According to r2SCAN+rVV10, YNiGe2 (Cmcm) has a ratio of the second-largest to the largest principal plasma energy of 0.99, a solar absorptance of a flat surface of 45 %, a luminous transmittance in daylight (10 nm film) of 28 %, a negative of the ratio of the real to the imaginary part of the permittivity at 633 nm of 0.00, a spectral reflectance at 633 nm of 49 % and a 633 nm reflectivity contrast between light polarizations of 11 points.
At the hybrid DFT (HSE06) level, LaYO3 (P3m1) shows a theoretical energy band gap of 5.53 eV.
At the DFT (r2SCAN) level, BaCa2P2 (P-3m1) shows a magnetization M of 0.00 μ_B/atom.
According to r2SCAN+rVV10, Ca3I8Tl2 (C2/m) has an atomic volume of 44.0 Å³/atom.
According to DFT (r2SCAN), N2WY (P-1) (temperature: 300) has a r2SCAN Boltzmann-transport lattice thermal conductivity κl along the best-conducting direction at 300 K of 16.22 W m-1 K-1, an isotope-pure κph at T = 300 K, averaged over directions (BTE, r2SCAN) of 13.84 W m-1 K-1, a 4-phonon to total scattering rate ratio for heat-carrying modes (phonon BTE, r2SCAN, 300 K) of 3.0 %, a thermal-conductivity-weighted median phonon mean free path at 300 K from r2SCAN BTE calculations of 45.0 nm, a lattice contribution to the thermal conductivity along a at 300 K (Boltzmann transport, r2SCAN functional) of 16.21 W m-1 K-1 and a lattice thermal cond. κ_latt ∥ b (T = 300 K, r2SCAN, Boltzmann eq.) of 13.19 W m-1 K-1.
At the r2SCAN+U level, AgLaO4Ti (P4/nmm) shows a D_calc of 6.35 g/cm³ and an energy above the convex hull of competing phases of 87 meV atom⁻¹.
According to r2SCAN+rVV10, CuInY (P-62m) has a magnetization M of 0.00 μ_B/atom.
According to perturbation theory (r2SCAN), AlNaSe2 (I4/mcm) has an ε∞ used in AMSET of 5.0.
According to DFT (r2SCAN), Cu6In6Lu (Immm) has a bandwidth of hyperbolic dispersion of 0.00 eV, a CIELAB chroma of 3, a CIE L* of 83, a colour coordinate a* of -2, a CIE b* of -2 and a lowest of the three principal plasma energies of 5.08 eV.
At the DFT (r2SCAN) level, Fe7Pt (Im-3m) shows a maximum local magnetic moment of 2.95 μB, a saturation magnetisation μ_0M_s of 2.33 T, a spin polarization ratio at the Fermi energy (absolute value) of 24 % and an energy advantage of parallel spin alignment over the best alternative arrangement of 188 meV per magnetic atom.
At the DFT (r2SCAN) level, Nd2MgO4 (Pnma) (remark: without LO-TO splitting) shows an ω_max(Γ) of 677 cm⁻¹.
According to anisotropic Eliashberg theory in r2SCAN, Cu2HfIn (Fm-3m) has a Tc (anisotropic Eliashberg, r2SCAN) of 0.0 K.
Experiment gives Ni4P2Yb (P42/mnm) a volume of 12.75 Å³/atom (diffraction). At the DFT (r2SCAN) level, Ni4P2Yb (P4_2/mnm) shows an atomic volume of 12.5 Å³/atom.
At the r2SCANh level, BaBi2O6 (P-31m) shows a static k value of 11.0.
At the DD-r2SCANH with spin-orbit coupling level, CaNb2O6 (P2_1/c) shows a theoretical energy band gap of 5.42 eV.
At the DFT (r2SCAN) level, double perovskite Ca2O6ScTa shows a K0 of 169 GPa.
According to r2SCAN, harmonic, MgSe8Zn7 (C2) has an upper limit of the r2SCAN phonon spectrum of 310 cm⁻¹, a lowest wavenumber of the cell-doubling phonons calculated with r2SCAN (negative if imaginary) of 32 cm⁻¹ and an ω_upper/ω_lower of the lowest phonon gap (r2SCAN, 1 for no gap) of 1.208.
According to r2SCAN, with independent particles, BiTeTi3 (P4/nmm) (gap: HSE06, wavelength: 365, period: 100, width: 30, height: 150) has a film refractive index at 365 nm of 2.73 and a film extinction coefficient at 365 nm of 2.57.
In experiments on Ga3InN4 (alloy, P63mc), the band gap is 2.55 eV (film, 105 nm, 295 K, optical transmission). At the G0W0 from r2SCAN level, Ga3InN4 (Pmn2_1) shows a theoretical target G0W0 bandgap for the scissors-shifted spectrum of 2.52 eV and a theoretical fundamental band gap from G₀W₀ of 2.52 eV.
According to hybrid DFT (HSE06), Ca2LiNb3O10 (P2_1/c) has an atomic volume of 12.9 Å³/atom.
According to r2SCAN+rVV10, F5RbS(100) (Pnma) has a surface energy of 0.17 J/m2.
According to hybrid DFT (HSE06), Ag2CdZn3Ga2S8 (P-4) has a theoretical energy band gap of 2.56 eV.
According to DFT (r2SCAN), CoNbV (Cmcm) has a ΔHf of -0.11 eV per atom.
At the r2SCAN with the gap of HSE06, with independent particles level, HfIn2O5 (Pnma) shows a maximum principal index of refraction at λ = 532 nm of 2.15.